Calculations on CsRbIn2Sb2Te2 (P-1) with r²SCAN+rVV10 yield a formation energy per atom of -0.66 eV per atom. Calculations on Ti3MgC2N2 (#166) with r2SCAN yield a formation energy per atom of -1.25 eV per atom. With r2SCAN, we obtain for Co4Ge (#166) a formation energy per atom of 0.00 eV per atom. With r²SCAN+U, we obtain for Al2Co3O6 (#12) a formation energy per atom of -2.13 eV per atom. With HSE06, we obtain for ScCu2YTeSe3 (#6) a formation energy per atom of -1.30 eV per atom. With r²SCAN+rVV10, we obtain for Pb26SiS27 (#160) a formation energy per atom of -0.64 eV per atom. With r2SCAN, we obtain for Zr2LiO2 (#166) a formation energy per atom of -2.23 eV per atom. With r²SCAN+D4, we obtain for Ge3MoTe3O2F16 (C2) a formation energy per atom of -2.26 eV per atom. Calculations on SnFe6Sb3 (#176) with r2SCAN yield a formation energy per atom of 0.19 eV per atom. Calculations on Al2BeGeO6 (#62) with r2SCAN yield a formation energy per atom of -2.80 eV per atom. Calculations on CuAcSe2 (#14) with r2SCAN yield a formation energy per atom of -1.54 eV per atom. With vdW-DF3-opt2, we obtain for GaO2H2F (#14) a formation energy per atom of -1.70 eV per atom. Calculations on Mo4Ti3Zr3Te3Se4S13 (#143) with r2SCAN yield a formation energy per atom of -1.22 eV per atom. Calculations on Rh2WO6 (P42/mnm) with r²SCAN+U yield a formation energy per atom of -1.53 eV per atom. With r2SCAN, we obtain for kesterite SnZnCu2Se4 a formation energy per atom of -0.47 eV per atom. When it is measured, the formation enthalpy is -392 kJ/mol, or -0.5079 eV/atom (calorimetry of direct synthesis from the elements). With r²SCAN+U, we obtain for Ir4PdCu4Ba7O24 (#35) a formation energy per atom of -1.68 eV per atom. Calculations on Ge3As2P (#12) with r²SCAN+rVV10 yield a formation energy per atom of -0.04 eV per atom. With r2SCAN, we obtain for Ta3AlN4 (#194) a formation energy per atom of -1.36 eV per atom. Calculations on Ni6Zn5Sb2 (R-3m) with r2SCAN yield a formation energy per atom of -0.21 eV per atom. Calculations on In3Lu (#221) with r2SCAN yield a formation energy per atom of -0.42 eV per atom. With r2SCAN, we obtain for Sc3Ca2Ge3 (#193) a formation energy per atom of -0.73 eV per atom. With r2SCAN, we obtain for GaMn3B (#221) a formation energy per atom of -0.14 eV per atom. With r2SCAN, we obtain for Ni4W2Ta3 (#139) a formation energy per atom of -0.23 eV per atom. Calculations on BiAg2BrClF3 (#2) with HSE06 yield a formation energy per atom of -1.48 eV per atom.